Computed values

Ga3Al2N4P (space group R3m), -1.2% axial strain in the [0001] direction
functional: r²SCAN
density of states within about 0.2 eV of the Fermi level: 0.052 states/eV per atom
energy relative to the unstrained cell: 1.938 meV/atom
uniaxial stress, positive in tension: -3.852 GPa

TaFe4Au (space group F-43m)
functional: r²SCAN
remark: doubtful
volume: 13.4 Å³/atom

Ti2MnPd2CoAl2 (space group P-4m2)
functional: N12
formation energy: -0.57 eV/atom

delta′-NbN
functional: optB88-vdW
volume: 10.8 Å³/atom
expt.: volume 10.55 Å³/atom (diffraction)

ZrSSe (space group P6_3mc), in the SnSSe lattice
functional: r2SCAN+rVV10
hole mass (harmonic mean over directions): 0.383 m_e
shear modulus (Hill average): 21.59 GPa
Young's modulus (Hill average): 53.84 GPa
elastic constant C11: 125.0 GPa
elastic constant C12: 26.58 GPa

Mg3TaAu4 (space group P4/mmm)
functional: SCAN
density of states within about 0.2 eV of the Fermi level: 0.347 states/eV per atom

YAu2GaAl (space group P4/nmm)
functional: SevenNet-l3i5 (machine-learned potential)
volume: 20.0 Å³/atom

SiSn (space group F-43m)
functional: r2SCAN+SOC
volume: 27.4 Å³/atom